Calculated properties

| compound | space group | case | functional | remark | result | experiment |
|---|---|---|---|---|---|---|
| ScGa<sub>2</sub>AlO<sub>6</sub> | R3, #146 | ε<sub>biax</sub> = -2.25% in the (0001) plane | LDA | doubtful | hole effective mass (harmonic mean over directions) 2.001 m_0 | - |
| ordered Hf<sub>0.125</sub>Ti<sub>0.875</sub>N | P2/m, #10 | - | PBEsol | - | heat of formation -1.95 eV atom⁻¹ | - |
| InS | Pnnm | - | GLLB-SC | - | calculated lowest direct bandgap 2.800 eV | smallest direct gap = 2.45 eV (single crystal, 290 K, electroreflectance) |
| YGaN<sub>2</sub> | P4/mmm, #123 | - | PBEsol | - | bulk elastic modulus 164 GPa | - |
| RuTi | Pm-3m, #221 | in the RuZr lattice | PBE+SOC | - | D(E) averaged from about 0.2 eV below to about 0.2 eV above E<sub>F</sub> 0.287 states/eV per atom; mean magnitude of the group velocity on the Fermi surface 5.168 10⁵ m/s | - |
| Hf<sub>3</sub>SnO<sub>8</sub> | I-42m, #121 | - | revTPSS | doubtful: it includes the strain energy of another functional's geometry | heat of formation -3.07 eV atom⁻¹ | - |
| ordered BiTe<sub>0.5</sub>Se<sub>0.5</sub> | P3m1, #156 | - | LDA | doubtful: it includes the strain energy of another functional's geometry | heat of formation -0.26 eV atom⁻¹ | - |
| orthorhombic ZnGeN<sub>2</sub> | Pna2<sub>1</sub>, #33 | ε<sub>biax</sub> = -1% in the (100) plane | PET-OMat-S (machine-learned potential) | - | strain energy E<sub>s</sub> 2.516 meV atom⁻¹; average in-plane normal stress (+ tensile, − compressive) -3.444 GPa | - |